Computed values

- tetragonal HfTiO₄ (space group P4̄m2): hybrid DFT (HSE06) calculated Eg^dir 3.885 eV
- monoclinic ZrPt₂NiGe₄ (space group Pm), uniaxial strain ∥ [010]: -1%: DFT-PBEsol electronic density of states near the Fermi level (within about 0.2 eV) 0.501 states/eV per atom, E(ε) − E(0) 0.447 meV atom⁻¹, uniaxial stress (+ tensile, − compressive) -0.955 GPa
- cubic ZrNi₂ (space group Fd3̄m): DFT-PBEsol lowest Γ-point phonon frequency excluding acoustic modes (imaginary reported as negative) 97.87 cm^-1
- monoclinic Ni₄GeSi₃ (space group Pm), uniaxial strain ∥ [010]: +1%: PW91 mean atomic volume 12.7 Å³/atom
- tetragonal Fe₂Pt₃Ni₃ (space group P4̄m2): DFT-PBEsol electronic density of states near the Fermi level (within about 0.2 eV) 0.847 states/eV per atom, spin polarization ratio near the Fermi energy -56.34 %, largest atomic spin magnetic moment 3.052 μB
- trigonal Mo₂SeTe₃ (space group P3m1): r2SCAN+D3(BJ) enthalpy of formation -0.39 eV per atom
- hexagonal K₃ClBr₂ (space group P6̄m2): DFT-PBEsol lowest Γ-point phonon frequency excluding acoustic modes (imaginary reported as negative) 47.79 cm^-1
- monoclinic AgInPBr (space group P2/m), under an applied pressure of 1.5 GPa: DFT (r2SCAN) mean atomic volume 22.1 Å³/atom
- rutile-type IrO₂, (001) plane strained biaxially by -0.75%: DFT-PBEsol out-of-plane strain ε⊥ for the (001) orientation 0.504 %
- rhombohedral Ga₅AlAs₆ (space group R3), (0001) plane strained biaxially by +2.4%: hybrid DFT (HSE06) calculated band gap 0.84 eV
- trigonal CdHgTe₂ (space group P3m1), under uniaxial strain of -3% in the [112̄0] direction, other dimensions fixed: PET-OMAD-S (machine-learned potential) (remark: without LO-TO splitting) highest optical phonon frequency at Γ 153 cm^-1
- tetragonal SnSrTi₂O₆ (space group P4mm): DFT (r2SCAN) mean atomic volume 12.4 Å³/atom
- rhombohedral MnFeTi₂O₆ (space group R3), under an applied pressure of 1.5 GPa: DFT-PBEsol a-axis length 5.023 Å, unit cell dimension c 13.78 Å, density 5.004 g cm⁻³, mean nearest-neighbour (NN) spacing 1.918 Å, d_min(Fe–first shell) 2.015 Å, distance from Fe to its farthest first-shell neighbor 2.121 Å
- rhombohedral NiAl (space group R3̄m), biaxially strained by +1.6% in the (0001) plane, cell otherwise fixed: DFT (LDA) lowest Γ-point phonon frequency excluding acoustic modes (imaginary reported as negative) 199.8 cm^-1
- hexagonal K₅NaSe₃ (space group P6̄2m): PET-MAD-S 1.6 (machine-learned potential) enthalpy of formation -1.14 eV per atom
- trigonal Zn₆SeS₂Te₃ (space group P31m): Stillinger-Weber (force field) (remark: without LO-TO splitting) highest optical phonon frequency at Γ 412 cm^-1
- monoclinic Pb₆SSe₃Te₂ (space group Pm), uniaxial strain ∥ [001]: -1.5%: DFT (LDA) calculated Eg^dir 0.244 eV
- rhombohedral SnBiSbS₄ (space group R3m): DFT (LDA) (remark: doubtful: it relaxed to a cell whose proportions differ from the given one's by over 8%) mean atomic volume 22.9 Å³/atom
- monoclinic TiPt₇Si₈ (space group Pm): DFT (r2SCAN) enthalpy of formation -0.67 eV per atom
- face-centered cubic Pd, biaxially strained by -3% in the (110) plane, cell otherwise fixed: DFT-PBE electronic density of states near the Fermi level (within about 0.2 eV) 2.079 states/eV per atom, average electron speed at the Fermi level 2.985 10⁵ m/s, E(ε) − E(0) 34.78 meV atom⁻¹, ⟨σ∥⟩ (tension positive) -13.66 GPa
- InGaSSe, freestanding sheet: DFT (r2SCAN) (remark: doubtful) CBM depth below vacuum 4.33 eV
- Ba3ZrHf2O9 (space group P4/mmm): DFT-PBEsol total (electronic + ionic) dielectric constant 49.1
- cubic ZrPtSi (space group F4̄3m), biaxially strained by -1.5% in the (001) plane, cell otherwise fixed: DFT (LDA) calculated band gap 1.46 eV
- 2H-SiC: DFT-PBEsol calculated band gap 2.13 eV [experiment: band gap 3.2 eV (2H)]
- orthorhombic RuCuAl₂ (space group Cmme), under +4.5% shear between [010] and [001]: DFT-PBE mean nearest-neighbour (NN) spacing 2.555 Å, d_min(Ru–first shell) 2.568 Å, distance from Ru to its farthest first-shell neighbor 3.187 Å
- tetragonal Co₂NiSi₆ (space group I4/mmm), (110) plane strained biaxially by +1.6%: DFT-PBE mean atomic volume 13.2 Å³/atom
- tetragonal BaPbNb₂O₆ (space group P4/mmm): vdW-DF-C09 (remark: doubtful: it includes the strain energy of another functional's geometry) enthalpy of formation -2.72 eV per atom
- trigonal MnCoNi (space group P3m1): PET-OMat-S (machine-learned potential) (remark: without LO-TO splitting) highest optical phonon frequency at Γ 277 cm^-1
- cubic Ir₄ZrGa₃ (space group Im3̄m): DFT-PBE mean atomic volume 15.3 Å³/atom
- Ba2PbTiO6 (space group Fm-3m): MACE-MPA-0 (machine-learned potential) lowest Γ-point phonon frequency excluding acoustic modes (imaginary reported as negative) 47.33 cm^-1
- HfO2 (space group P42/nmc), -0.5% uniaxial strain along [001]: DFT-PBE (remark: without LO-TO splitting) highest optical phonon frequency at Γ 658 cm^-1 [experiment: unstrained HfO2 (P21/c): highest zone-centre phonon 773 cm⁻¹ (Raman scattering)]
- GaAlN2 (space group P3m1), -2% biaxial strain in the (0001) plane: DFT-PBEsol reciprocal of the direction-averaged inverse hole effective mass 0.664 m_e, E(ε) − E(0) 12.84 meV atom⁻¹, ⟨σ∥⟩ (tension positive) -9.572 GPa